DFT results

crystal & symmetry & case & method & remark & average volume per atom [Å³/atom] & observed \\
\hline
ZnO & No. 216 & - & PBE+D3 & - & 12 & ZnO (P63mc): volume = 11.90 Å³/atom (293 K, diffraction) \\
KTaO3 & Pm-3m & at 10 GPa & LDA & - & 12 & KTaO3 (Pm-3m) at ambient pressure: volume = 12.69 Å³/atom (298 K, diffraction) \\
CdTe & - & - & PET-OMat-S (machine-learned potential) & - & 36 & volume = 34.01 Å³/atom (diffraction) \\
InGaN₂ & No. 156 & +2.4% biaxial strain in the (0001) plane & GFN1-xTB (tight binding) & - & 15 & - \\
Al₄SbP₃ & No. 215 & - & PBEsol & - & 22 & - \\
CaO & - & at 12 GPa & r2SCAN & doubtful: the cell isn't fully relaxed & 13 & CaO (Fm-3m) at ambient pressure: volume = 13.91 Å³/atom (diffraction) \\
6H-SiC & - & started as P63mc (form 2) & LDA & - & 10 & volume = 10.36 Å³/atom (6-layer polytype, diffraction) \\
2H-Ge & - & at 6 GPa & r2SCAN & - & 21 & Ge (Fd-3m) at ambient pressure: volume = 22.63 Å³/atom (298 K, diffraction) \\